Simulation summary

Sn7C [P-43m]; LDA; calculated band gap: 0.00 eV
TaSeS [P3m1]; PBE+D3(BJ) (remark: doubtful: the cell and its end members may not have kept one structure); energy of mixing from TaSe2 and TaS2 in the P-3m1 structure: 3.382 meV/atom
Ir$_{6}$YLuBC$_{3}$ [No. 187]; RPBE; volume: 13.4 Å³ per atom
BAlN$_{2}$ [No. 31]; PBEsol; calculated band gap: 4.01 eV
Hf2GaSb3 [P-4m2], W substituting for Hf, 25% W; PBEsol; density of states within about 0.4 eV of the Fermi level: 0.367 states/eV per atom
NaLiGaH2, (110) film, about 8 Å thick (on the ordered crystal's own axes), with K for the outermost Na; rev-vdW-DF2; calculated band gap: 0.00 eV
Si2CGe [P3m1], (11-20) surface, 6.9 Å film; PBEsol; surface energy: 0.44 J/m²
CuGaW2O8 [P2], F substituting for O (site 4 of 4), 1 in 16; r2SCAN (remark: doubtful); calculated widest gap near the Fermi level: 0.333 eV
ZrCuSiAs [P4/nmm], neutral As vacancy, 32-atom cell; PBE; mean outward shift of the defect site's first shell of neighbours: -0.052 Å; largest shift of a host atom: 0.140 Å
GeBi$_{2}$Sb$_{2}$S$_{7}$ [No. 156]; vdW-DF-C09; calculated widest gap near the Fermi level: 0.501 eV; calculated gap between filled and empty levels: 0.501 eV
BeGeAsP [No. 6], neutral beryllium antisite on the germanium site (site 2 of 2), 32-atom cell; WC; density of states within about 0.4 eV of the Fermi level: 0.183 states/eV per atom
ScGaN2 [R-3m]; r2SCAN; formation energy: -1.15 eV per atom
RbBF$_{4}$ [No. 63], zinc-on-boron substitution, 1 in 6; HSE06; calculated widest gap near the Fermi level: 6.469 eV; calculated gap between filled and empty levels: 2.455 eV; net spin moment of the cell: 1 μB; largest spin moment on one atom: 0.279 μB
lonsdaleite Si; PET-OMat-S (machine-learned potential); volume: 20.4 Å³ per atom; vs lab value: Si (Fd-3m): volume 20.02 Å³/atom (300 K, diffraction)
ordered Si$_{0.625}$Ge$_{0.375}$ [No. 215]; RPBE; volume: 21.9 Å³ per atom
In$_{8}$CuAu(010) slab [No. 21], 18.3 Å film; AM05 (remark: doubtful: it includes the strain energy of another functional's geometry); surface energy: 0.46 J/m²